bcc molybdenum(110), 19.8 Å thick film by PBE → work function 4.25 eV; vs measured: work function 4.95 eV ((110) face)
GeMnSn(100) [#129], 8.6 Å thick film by WC (remark: not the ground state) → density of states within about 0.2 eV of the Fermi level 0.681 states/eV per atom, spin polarisation near the Fermi level -11.04 %, largest spin moment on one atom 2.903 μB
ordered MgS0.5Se0.5 [#123] by r2SCAN → energy of formation -1.55 eV/atom
ordered InSe0.5S0.5 [#156], atomically thin sheet, 1L by PET-OMat-S+D3(BJ) (machine-learned potential) → cleavage energy 0.30 J/m2
tetragonal tin monoxide, atomically thin sheet, 1L by LDA → electron affinity 2.78 eV; vs measured: SnO (P4/nmm): electron affinity 3.8 eV (printed film about 4 nm thick, UPS)
S6Sn2Ti [#12], atomically thin sheet, 1L by r²SCAN+D3(BJ) → cleavage energy 0.31 J/m2
rock-salt potassium iodide(001), 17.5 Å thick film by HSE06@PBE → calculated band gap 4.94 eV; vs measured: bulk KI (rocksalt, Fm-3m): band gap 6.2 eV
GaAlO3 [R-3], Sn substituting for Ga, 1 in 8 by PBE (remark: doubtful) → substitution energy 3.08 eV
W4S7Se [Pm], Ga substituting for W (site 3 of 4), 12.5% Ga by PBE+D3(BJ) → calculated gap between filled and empty levels 0.000 eV
AsGa6P5 [#146], Pb_Ga center (site 3 of 4), 1 out of 12 by PBE (remark: doubtful) → net spin moment of the cell 0.243 μB, largest spin moment on one atom 0.029 μB
low-temperature Ir2LaSi2 by PBE → lattice constant a 4.137 Å, lattice constant c 10.38 Å, density 10.83 g/cm³, mean distance to the nearest neighbour 2.584 Å, shortest distance between two atoms 2.427 Å; vs measured: a = 4.094, c = 10.248 Å (diffraction)
TaW(010) [#67], 4.6 Å thick film by PET-OMat-S (machine-learned potential) → surface energy 2.68 J/m2
rock-salt ScN [Fm-3m], (001) surface, 13.6 Å film by SevenNet-l3i5 (machine-learned potential) → surface energy 1.12 J/m2
AlInS3 [#155], Ge_Al center, 1 out of 6 by RPBE (remark: doubtful) → net spin moment of the cell 0.236 μB, largest spin moment on one atom 0.041 μB
PtRh [#123] by LDA → resistivity times mean free path, ρλ (along c) 3.072 10⁻¹⁶ Ω m²
ordered NiGe0.5Si0.5(010) [#26], 5.6 Å thick film by r2SCAN → work function 4.46 eV
wolframite indium tantalate [#13], In_i^{0} center, 24-site supercell by PBE → largest shift of a host atom 0.612 Å
rutile hafnia(001), 8.0 Å thick film by PBEsol → ionization energy 5.23 eV
VS2 (vanadium disulfide) [#166] by LDA (remark: doubtful: it includes the strain energy of another functional's geometry) → energy of formation -1.06 eV/atom
CoPd3(111) [#221], 4.5 Å thick film by LDA (VWN) (remark: doubtful: it includes the strain energy of another functional's geometry) → surface energy 1.92 J/m2
ordered Hf0.5Ti0.5O2(010) [#11], 3.6 Å thick film by SCAN (remark: doubtful: it includes the strain energy of another functional's geometry) → surface energy 0.66 J/m2
Pb4SeS3 [Pm-3m], neutral Se vacancy, 32-atom cell by PBEsol0 → net spin moment of the cell 0.000 μB, largest spin moment on one atom 0.000 μB
HfS2Se2Sn [#10], atomically thin sheet, 1L by HSEsol (remark: doubtful: the run may have ended in a false, metastable or unconverged electronic or spin state) → calculated band gap 0.00 eV
corundum-type indium(III) oxide by SevenNet-l3i5+D3(BJ) (machine-learned potential) → volume 13.0 Å³/atom; vs measured: volume 12.61 Å³/atom (diffraction)